Computed values

GaAs, +1% axial strain in the [111] direction by MACE-MPA-0 (machine-learned potential) (remark: without LO-TO splitting) → highest Γ-point phonon frequency 246 cm-1 [experiment: unstrained GaAs (F-43m): highest zone-centre phonon = 269.1 cm⁻¹ (polycrystal, 295 K, micro-Raman)]